Simulation summary

| crystal | symmetry | system | method | remark | result | experiment |
|---|---|---|---|---|---|---|
| 3R-Nb2CS2 | - | +0.8% uniaxial deformation along [11-20] | mBEEF | - | average DOS within approximately ±0.2 eV of the Fermi level 0.314 states/eV per atom | - |
| NaFeF3 | Cmcm | +1% uniaxial strain along [010] | DFT-PBEsol | - | average DOS within approximately ±0.2 eV of the Fermi level 0.632 states/eV per atom; degree of spin polarisation around E_F -100 %; max. atomic spin moment m_s 3.646 μB; strain energy 0.099 meV/atom; uniaxial tensile stress (negative in compression) 0.634 GPa | NaFeF3 (Pnma): ordered moment 4.25 μB (for Fe, at 2 K, by neutron diffraction, on a powder) |
| SrCaPt2Al6 | Amm2, no. 38 | - | DFT-HSE06 | - | average DOS within approximately ±0.2 eV of the Fermi level 0.348 states/eV per atom | - |
| VRu2MoN4 | P3m1, no. 156 | - | v2-sregTM | - | average DOS within approximately ±0.2 eV of the Fermi level 0.671 states/eV per atom | - |
| FeCo4Sn5 | P4/mmm, no. 123 | - | DFT-PBEsol | - | average DOS within approximately ±0.2 eV of the Fermi level 0.791 states/eV per atom; degree of spin polarisation around E_F -41.66 %; max. atomic spin moment m_s 1.155 μB | - |
| InAuAs2 | C2/m | +1.6% biaxial strain in the (001) plane | optB88-vdW | - | average DOS within approximately ±0.2 eV of the Fermi level 0.252 states/eV per atom; mean Fermi velocity ⟨v_F⟩ 8.516 10⁵ m/s | - |
| TaMo3 | Fm-3m, no. 225 | - | LDA (VWN)+SOC | - | average DOS within approximately ±0.2 eV of the Fermi level 0.495 states/eV per atom; mean Fermi velocity ⟨v_F⟩ 6.764 10⁵ m/s | - |
| La2GaAl4Si | Amm2, no. 38 | - | DFT-r2SCAN | doubtful | average DOS within approximately ±0.2 eV of the Fermi level 0.276 states/eV per atom | - |